With GGA-PBEsol, we obtain for DyLiSe2 in R-3m a mean Fermi speed of 0.554 10⁵ m/s, a spin polarisation near the Fermi level of -98.13 % and a maximum atom-resolved spin moment of 4.734 μB.

Calculations on AlGa2In3Sb6 in Cm (-0.75% biaxial strain in the (001) plane) with GGA-PBEsol yield a distance from aluminum to the furthest atom in its first coordination sphere of 2.723 Å and an ε⊥ (normal to the (001) plane) of 0.449 %.

With PBE+D3(BJ), we obtain for 1T-hafnium disulphide (+1.5% biaxial strain in the (0001) plane) an average volume per atom of 22.0 Å3/atom.

Calculations on CaPb2 in P6_3/mmc (-2% biaxial strain in the (0001) plane) with r²SCAN yield a DOS near EF (about ±0.2 eV) of 0.418 states/eV per atom, a total energy per atom referenced to zero strain of 9.065 meV/atom and a ⟨σ∥⟩ (tension positive) of -2.173 GPa.

When unstrained ClFPb (P4/nmm) is measured, the band gap is 5.2 eV (single crystal, reflection spectroscopy). With GLLB-SC, we obtain for matlockite (ClFPb) (-1.5% uniaxial strain along [001]) a computed band gap of 5.88 eV.

Measurements on HfO2 (P21/c) find a volume of 11.53 Å³/atom (diffraction). Calculations on HfO2 in Pca21 with GGA-PBE yield an average volume per atom of 11.4 Å3/atom.

Calculations on Ru3Co2Ni in P4/mmm with GGA-PBE (remark: without LO-TO splitting) yield a highest phonon wavenumber at q = 0 (without LO–TO splitting) of 221 cm-1.

With LDA, we obtain for BrGa2P in R3m (remark: doubtful: it includes the strain energy of another functional's geometry) a ΔHf of -0.29 eV per atom.

Calculations on Gd3Ge4Zn4 in Immm with PBE+U yield an average volume per atom of 19.9 Å3/atom.

Calculations on alpha-GeTe in R3m (+3% biaxial strain in the (0001) plane) with GGA-PBEsol yield an ε⊥ (normal to the (0001) plane) of -2.715 %.

With GGA-PBE, we obtain for HfO6TiZn2 in C2/m (remark: without LO-TO splitting) a highest phonon wavenumber at q = 0 (without LO–TO splitting) of 738 cm-1.

Calculations on Ga2NiRu in P4/mmm (at 6 GPa) with GGA-PBE yield an average volume per atom of 12.8 Å3/atom.